First-principles data

polar orthorhombic (Pca21) HfO2 with In on 6.25% of the cation sites and compensating vacancies on 1.56% of the O sites ((001) film at -2% biaxial strain, one quasi-random Hf30In2O63 cell) was studied in r2SCAN+rVV10 (remark: not checked against measurements), where its cell length a equals 5.127 Å, its b-axis lattice constant equals 4.928 Å and its unit-cell dimension along the c axis equals 5.131 Å.

Experiment gives NbAu2 (P6/mmm) a = 4.61, c = 2.72 Å (diffraction). Within PBEsol, NbAu2 (P6/mmm) (remark: the lattice has imaginary phonons at 295 K in one or more functionals) is found to have a cell length a of 4.6213 Å and a length of lattice vector c of 2.7289 Å.

wurtzite BeO doped with 8.33% Zn on the cation sites (no applied stress, one SQS realization with cell contents Be44Zn4O48) was studied in PBEsol (remark: not checked against measurements), where its cell length a equals 2.740 Å and its unit-cell dimension along the c axis equals 4.443 Å.

Within LDA, wurtzite AlN with Dy on 16.7% of the cation sites (stress-free, one quasi-random Al40Dy8N48 cell) (remark: not checked against measurements) is found to have a cell length a of 3.204 Å and a unit-cell dimension along the c axis of 5.041 Å.

the Ruddlesden-Popper phase Sr3Ti2O7 (film orientation: (001), biaxial strain: +1%, space group: I4/mmm, axes: ideal Ruddlesden-Popper cell with a ≤ b) was studied in r2SCAN+rVV10 (remark: not checked against measurements), where its a-axis length equals 3.929 Å, its b-axis length equals 3.929 Å, its length of lattice vector c equals 20.162 Å, its volume per formula unit equals 155.66 Å^3 and its average cation–anion–cation bond angle between linked octahedra equals 178.5 °.

perovskite-type SrHfO3 in which lanthanum replaces 1 of the strontium atoms and nitrogen replaces 1 of the oxygen atoms in 8 formula units (lowest in energy of the configurations tested, no applied stress, space group Pm, referred to pseudocubic axes a ≤ b ≤ c) was studied in PBEsol (remark: not checked against measurements), where its a-axis length equals 4.068 Å, its b-axis length equals 4.070 Å, its length of lattice vector c equals 4.082 Å, its volume per formula unit equals 67.59 Å^3, its average cation–anion–cation bond angle between linked octahedra equals 155.4 ° and its maximum lattice angle deviation from 90° equals 0.5 °.

Experiment gives Nb4CoP (P4/mcc) a = 6.118, c = 4.996 Å (Nb4CoSi type, X-ray diffraction). Within r2SCAN, Nb4CoP (P4/mcc) is found to have a cell length a of 6.120 Å and a length of lattice vector c of 5.002 Å.

Zr2Ni2In (P4/mbm) was studied in r2SCAN, where its cell length a equals 7.177 Å and its length of lattice vector c equals 3.325 Å.